Computed values

Q: What does DFT (r2SCAN) give for BaFe7O9 (space group Pmm2, No. 25)?
A: The largest spin moment on one atom is 3.930 μB.

Task: estimate the PBE+D3(BJ) result for GaVTe4 (space group P2/m, No. 10) (-1.5% [001] uniaxial strain, lateral dimensions fixed).
Answer: mean distance to the nearest neighbour 2.706 Å, shortest distance from V to its first shell of neighbours 2.670 Å and longest distance from V to its first shell of neighbours 2.705 Å

Task: estimate the DFT (PBEsol) result for cubic zirconium carbide.
Answer: volume 12.7 Å³/atom
Measurements on ZrC (Fm-3m) find a volume of 12.98 Å³/atom (298 K, diffraction).

Task: estimate the DFT (r2SCAN) result for beta-silicon nitride (+1% [0001] uniaxial strain, lateral dimensions fixed).
Answer: energy relative to the unstrained cell 1.770 meV/atom and uniaxial stress, positive in tension 5.589 GPa

Task: estimate the r2SCAN+rVV10 result for LaBiAl2O6 (space group P4/nbm, No. 125).
Answer: mean electron mass 0.58 m_e

Task: estimate the DFT (PBE) result for SbGaPAs (space group R3m) (remark: doubtful: it includes the strain energy of another functional's geometry).
Answer: energy of formation 0.05 eV/atom

Task: estimate the DFT (PBE) result for Al2AsSb (space group P-4m2).
Answer: calculated band gap 0.69 eV

Task: estimate the DFT (PBE) result for zinc gallium telluride (space group I-4, No. 82) (using the CdGa2Te4 cell parameters).
Answer: hole mass (harmonic mean over directions) 0.246 m_e

Task: estimate the PET-OMAD-S (machine-learned potential) result for yttrium pyrogermanate (space group C2/m, No. 12) (using the Y2Si2O7 cell parameters).
Answer: bulk modulus 141 GPa

Q: What does DFT (PBE) give for NiCu3 (space group I4/mmm, No. 139)?
A: The energy of formation is 0.02 eV/atom.

Q: What does DFT (r2SCAN) give for a sheet of ReNbS2Te2 (+1.2% biaxial strain in its plane)?
A: The calculated band gap is 0.73 eV.

Q: What does DFT (PBEsol) give for NiCo9Al2 (space group P-3m1, No. 164) (under an applied pressure of 2.5 GPa)?
A: The calculated band gap is 0.00 eV.

Q: What does DFT (PBE) give for TaNbCN (space group P3m1, No. 156) (under an applied pressure of 5 GPa)?
A: The density of states within about 0.2 eV of the Fermi level is 0.392 states/eV per atom and the mean Fermi velocity is 4.601 10⁵ m/s.

Task: estimate the DFT (PBE) result for SnSiO4 (space group I41md) (+0.5% uniaxial strain along [001]).
Answer: volume 10.4 Å³/atom

Q: What does DFT (PBE) give for a freestanding sheet of gallium selenide?
A: The calculated band gap is 1.80 eV.

Q: What does DFT (PBE) give for PtPdSi2 (space group Pmn21, No. 31) ((100) biaxial strain, ε = +0.8%)?
A: The volume is 15.4 Å³/atom.

Q: What does r2SCAN+rVV10 give for platinum ditelluride (space group P-3m1, No. 164)?
A: The volume is 25.1 Å³/atom.
When it is measured, the volume is 24.43 Å³/atom (diffraction).

Q: What does PET-OMat-S (machine-learned potential) give for NaBiTe2 (space group P3m1)?
A: The bulk modulus is 15 GPa.

Q: What does DFT (PBEsol) give for rock-salt sodium chloride (space group Fm-3m, No. 225)?
A: The volume is 21.9 Å³/atom.
When it is measured, the volume is 22.43 Å³/atom (diffraction).

Q: What does DFT (PBEsol) give for Co3NiSi4 (space group R3, No. 146) ((0001) biaxial strain, ε = -0.75%)?
A: The volume is 10.6 Å³/atom.

Q: What does DFT (PBE) give for TiMn2 (space group P63/mmc, No. 194)?
A: The density of states within about 0.4 eV of the Fermi level is 1.271 states/eV per atom.

Q: What does DFT (r2SCAN) give for ordered W0.5Mo0.5O3 (space group P4/mmm, No. 123) (under an applied pressure of 10 GPa)?
A: The lattice constant a is 3.753 Å, the lattice constant c is 7.506 Å, the density is 5.902 g/cm³, the mean distance to the nearest neighbour is 1.874 Å, the shortest distance from W to its first shell of neighbours is 1.877 Å and the longest distance from W to its first shell of neighbours is 1.882 Å.

Q: What does hybrid DFT (HSE06) give for HfZrSnSe6 (space group P3m1, No. 156) (using the HfZrTiSe6 cell parameters) (remark: doubtful: the step to a band edge, which was taken from another method's bands, may not hold here)?
A: The calculated smallest direct gap is 1.373 eV.

Task: estimate the DFT (PBEsol) result for Heusler MnCo2Si (under an applied pressure of 5 GPa).
Answer: calculated band gap 0.00 eV
When MnCo2Si (full-Heusler, Fm-3m) at ambient pressure is measured, the band gap is 0 eV (metallic, no gap).

Task: estimate the DFT (PBEsol) result for ordered Sn0.75Ge0.25O2 (space group C2/m, No. 12) ((010) biaxial strain, ε = +3%).
Answer: mean electron mass 0.18 m_e

Q: What does DFT (PBEsol) give for InGaAlP3 (space group P3m1, No. 156)?
A: The density is 3.843 g/cm³, the mean distance to the nearest neighbour is 2.400 Å, the lattice constant a is 3.943 Å, the lattice constant c is 19.54 Å and the mean distance from the P site to its 4 nearest neighbours is 2.426 Å.

Task: estimate the HSE06@PBE result for NaCl-type sodium hydride ((001) biaxial strain, ε = -0.5%).
Answer: calculated smallest direct gap 5.829 eV

Q: What does DFT (LDA) give for Tl2CdSnTe4 (space group I-42m, No. 121) (-1.5% uniaxial strain parallel to [110]) (remark: doubtful: the gap is so narrow that the bands may be inverted)?
A: The mean electron mass is 0.16 m_e.

Q: What does DFT (r2SCAN) give for MoPt2-type VPt2 (space group Immm, No. 71) ((100) biaxial strain, ε = +1.2%)?
A: The lattice constant a is 2.706 Å, the lattice constant b is 3.839 Å, the lattice constant c is 8.483 Å, the density is 16.62 g/cm³, the mean distance to the nearest neighbour is 2.706 Å and the shortest distance from V to its first shell of neighbours is 2.706 Å.
When VPt2 (Immm) is measured, a = 2.724 Å (X-ray powder diffraction, on the paper's own axes).

Q: What does WC give for InGaAsP (space group Cm, No. 8) ((010) biaxial strain, ε = -2%)?
A: The volume is 23.9 Å³/atom.

Task: estimate the DFT (PBEsol) result for Ga2Al2PAs3 (space group Cm, No. 8) (-2% uniaxial strain parallel to [100]).
Answer: volume 21.9 Å³/atom

Task: estimate the PET-OMat-S (machine-learned potential) result for ZnCdGeSiO6 (space group R3, No. 146) (+1% uniaxial strain parallel to [0001]).
Answer: energy relative to the unstrained cell 0.288 meV/atom and uniaxial stress, positive in tension 0.722 GPa